DFT results

At the PBE level, CDP (P2_1/m) (-0.75% biaxial strain in the (001) plane) shows an atomic volume of 15.2 Å³/atom. Measurements on unstrained CsH2PO4 (P21/m) find a volume of 14.67 Å³/atom (diffraction).